With DFT-LDA, we obtain for V4Co3Os (space group Im-3m) a calculated band gap of 0.00 eV.

Calculations on the (100) CdHg2SSe2 surface (space group Cmc2_1, No. 36) (film 12.8 angstroms in thickness) with vdW-DF2 yield a calculated band gap of 0.61 eV.

Calculations on BaCu2In (space group R-3m, No. 166) with r2SCAN+SOC yield a calculated band gap of 0.00 eV.

Calculations on Na3Ca2BiO6 (space group Fddd, No. 70) with r2SCAN meta-GGA yield a calculated band gap of 2.24 eV.

Calculations on ferroelectric cesium dihydrogen arsenate with vdW-DF2 yield a calculated band gap of 3.92 eV.

With HSE06 hybrid DFT, we obtain for the (001) surface of LaAu (space group Pnma) (5.9 Å film) a calculated band gap of 0.00 eV.

Calculations on CaAuAl2 (space group Cmcm, No. 63) with HSE06 hybrid DFT yield a calculated band gap of 0.00 eV.

With r2SCAN meta-GGA, we obtain for the (010) dibarium silicide surface (space group Pnma, No. 62) (film 7.9 angstroms in thickness) a calculated band gap of 0.18 eV.

Calculations on Al6PSb5 (space group Pmm2, No. 25) with HSE06 hybrid DFT yield a calculated band gap of 1.27 eV.

With r2SCAN meta-GGA, we obtain for the (001) SrGa2Al surface (space group Pnma, No. 62) (film 17.2 angstroms in thickness) a calculated band gap of 0.00 eV.

Calculations on Ir2Cu2S5O (space group P1, No. 1) with HSE06 hybrid DFT yield a calculated band gap of 0.00 eV.

With sX-LDA, we obtain for a (11-20) slab of RbBS2 (ca. 8 Å thick, outermost rubidium exchanged for cesium) a calculated band gap of 3.29 eV.

Calculations on the (100) surface of GaAlSb2 (space group Pmn21) (4.3 Å film) with GGA-PBEsol yield a calculated band gap of 1.38 eV.

With HSE06 hybrid DFT, we obtain for the (101) surface of Ti4CoGe3 (space group I4/mcm) (4.4 Å film) a calculated band gap of 0.00 eV.

Calculations on the (100) BaZrN2 surface (space group P4/nmm, No. 129) (film 4.1 angstroms in thickness) with HSE12s yield a calculated band gap of 1.94 eV. In experiments on bulk BaZrN2 (P4/nmm), the band gap is 1.97 eV (polycrystal, optical absorption edge).

Calculations on CaYPd4Al2 (space group P-6m2) with HSE12s yield a calculated band gap of 0.00 eV.

With r2SCAN meta-GGA, we obtain for the (010) Cd2ZnSeTe2 surface (space group Cm, No. 8) (film 4.4 angstroms in thickness) a calculated band gap of 2.47 eV.

Calculations on Ca4GeTe3Se2 (space group P1, No. 1) with HSE06 hybrid DFT yield a calculated band gap of 2.50 eV.

Calculations on the (100) high-pressure uranium trioxide surface (film 5.2 angstroms in thickness) with HISS yield a calculated band gap of 5.04 eV. Measurements on bulk UO3 (Pm-3m) find a band gap of 2.17 eV (experimental value quoted from Idriss).

With DFT-LDA, we obtain for WMo2SSe5 (space group Cm) a calculated band gap of 0.91 eV.

Calculations on InGa3Al2N6 (space group P31m) with GW (G0W0 from r2SCAN) yield a calculated band gap of 3.46 eV.

Calculations on the (110) BaAu2 surface (space group I4_1/amd, No. 141) (film 4.7 angstroms in thickness) with EV93 yield a calculated band gap of 0.00 eV.

With GGA-PBEsol, we obtain for the (10-10) MgRh3In2 surface (space group P-3m1, No. 164) (film 7.7 angstroms in thickness) a calculated band gap of 0.00 eV.

With MS-B86bl, we obtain for the (11-20) TaNiSi surface (space group R-3m, No. 166) (film 5.8 angstroms in thickness) a calculated band gap of 0.00 eV.

With vdW-DF3-opt1, we obtain for Au3Cu2Zn3 (space group P-62m, No. 189) a calculated band gap of 0.00 eV.

Calculations on ordered GeSe0.75S0.25 (space group Cm, No. 8) with r2SCAN+rVV10 yield a calculated band gap of 0.32 eV. Experiment gives GeSe0.75S0.25 (alloy, Pnma) a band gap of 1.27 eV (nanostructure, diffuse reflectance).

Calculations on the (010) surface of Ga3AlSeTe5 (space group Cm) (8.3 Å film) with HSE06 hybrid DFT yield a calculated band gap of 2.11 eV.

With HSE06 hybrid DFT, we obtain for Hf4Cu4Sn2Si2As3P (space group Fmm2, No. 42) a calculated band gap of 0.00 eV.

Calculations on a freestanding sheet of Hf2TiTe6 (space group R-3, No. 148) (number of layers: 2) with HISS yield a calculated band gap of 0.00 eV.

With r2SCAN meta-GGA, we obtain for the (010) Cs2Al2P2S surface (space group C2/m, No. 12) (film 5.9 angstroms in thickness) a calculated band gap of 1.77 eV.

Calculations on the (101) surface of B11 TiAg (space group P4/nmm) (8.1 Å film) with HISS yield a calculated band gap of 0.00 eV.

With HSE06+D3, we obtain for a freestanding sheet of GeAsSe (space group C2/m, No. 12) (1-layer) a calculated band gap of 1.38 eV.